[r²SCAN+rVV10, against HSE06's band edges] As2Te2S (R-3m), interstitial Zn (remark: relaxed again to a volume 8% larger than its try's): defect's donor level, below the conduction-band bottom = 0.42 eV, defect's deepest level, from the nearer band edge = 0.42 eV
[hybrid DFT (HSE06)] orthorhombic lanthanum metaphosphate (LaP3O9) (C222_1, orthorhombic): formation energy = -2.66 eV/atom
[DFT (r2SCAN)] tetragonal PaYO4 (I4_1/amd, tetragonal): density = 8.26 g/cm³, energy above competing phases = -156 meV/atom, cohesive energy = 7.66 eV/atom
[DFT (r2SCAN)] orthorhombic Ti3Pr2O8Cl2 (Pbcn, orthorhombic), (110) surface plane: surface energy = 0.60 J/m2
[DFT (r2SCAN)] hexagonal Pd2Mg5 (P6_3/mmc, hexagonal), hydrogen interstitial (remark: in a cell of 28 atoms): binding energy of one added H atom = 0.09 eV, volume that one added H atom takes up = 2.6 Å³
[r²SCAN+U] cubic VMg6O8 (Fm-3m, cubic): bulk modulus = 150 GPa
[DFT (r2SCAN)] double perovskite YBa2SbO6: volume = 15.0 Å³/atom
[r²SCAN+rVV10] SrPd4Bi12 (Im-3), (310) surface: work function = 4.17 eV
[r²SCAN+rVV10] tetragonal magnesium fluoride: volume = 10.8 Å³/atom; vs experimental value: volume 10.87 Å³/atom (diffraction)
[r²SCAN+rVV10] monoclinic CoLaN3 (C2/m, monoclinic): density-of-states mass of the electrons = 5.00 mₑ, density-of-states mass of the holes = 9.23 mₑ, electrons' least distance to the next band, among the states near their edge = 0.07 eV, electron mass in the lightest direction = 1.62 mₑ, electron mass in the heaviest direction = 2.73 mₑ, distance from the electrons' edge to the other spin's = 0.00 eV
[DFT (r2SCAN)] hR24-tungsten triboride, Zn in dilute solid solution: heat of solution of Zn on W's site = 3.04 eV, heat of solution of Zn on W's site at saturation = 3.04 eV, change of volume by one atom of Zn on W's site = 1.8 Å³
[DFT (r2SCAN)] wurtzite-stannite Cu2ZnGeS4 (Pmn21): density = 4.41 g/cm³, energy above competing phases = 6 meV/atom, cohesive energy = 3.68 eV/atom; vs experimental value: density 4.37 g/cm³ (orthorhombic)
[DFT (r2SCAN)] rhombohedral potassium metaborate (KBO2) (R-3c, rhombohedral): net magnetic moment = 0.00 μB/atom
[DFT (r2SCAN)] Mn2RhTe6 (P-31m): largest atomic moment = 3.62 μB, magnetisation = 0.00 T, size of the spin polarisation at Fermi level = 0.00 %, lead of parallel spins over the best other order = -11 meV per magnetic atom
[the study of a defect (r²SCAN, against HSE06's band edges)] orthorhombic Sn7TiO16 (Immm, orthorhombic), gold replacing tin: defect's formation energy in mid-gap, under the growth that favours it = 3.04 eV
[DFT (r2SCAN)] triclinic TiHf3Sr4O12 (P-1, triclinic): density = 7.07 g/cm³, energy above competing phases = 12 meV/atom, cohesive energy = 6.84 eV/atom
[DFT (r2SCAN)] GaNbO4 (Cmmm): shear modulus = 106 GPa, Young's modulus = 272 GPa
[r²SCAN+U, Reuss's bound at 300 K] CuCr2O4 (I41/amd): Reuss bulk modulus at 300 K by r2SCAN+U = 174.1 GPa; vs experimental value: bulk modulus 152 GPa (powder, 300 K, diamond-cell X-ray diffraction in helium)
[r²SCAN+rVV10] orthorhombic cerium diantimonide (CeSb2) (Cmce, orthorhombic) (remark: the magnetic order is undecided): largest atomic moment = 0.88 μB, magnetisation = 0.11 T, size of the spin polarisation at Fermi level = 66 %, lead of parallel spins over the best other order = 3 meV per magnetic atom
[optB86b-vdW] monoclinic Al2Te5 (C2/m, monoclinic): net magnetic moment = 0.00 μB/atom
[r²SCANh] monoclinic Cd16Hg15PbO32 (C2/m, monoclinic): volume = 15.2 Å³/atom
[r²SCANh] triclinic Ga31BiO48 (P1, triclinic): volume = 9.5 Å³/atom
[hybrid DFT (HSE06)] rhombohedral thallium arsenic selenide (Tl3AsSe3) (R3m, rhombohedral): computed band gap = 1.27 eV; vs experimental value: band gap 1.3 eV
[derived from r²SCAN+rVV10, and from the RPA on the lowest face (on RPBE's orbitals, with r²SCAN+rVV10's relaxation)] MgTe (F-43m): Griffith toughness by the RPA = 0.177 MPa √m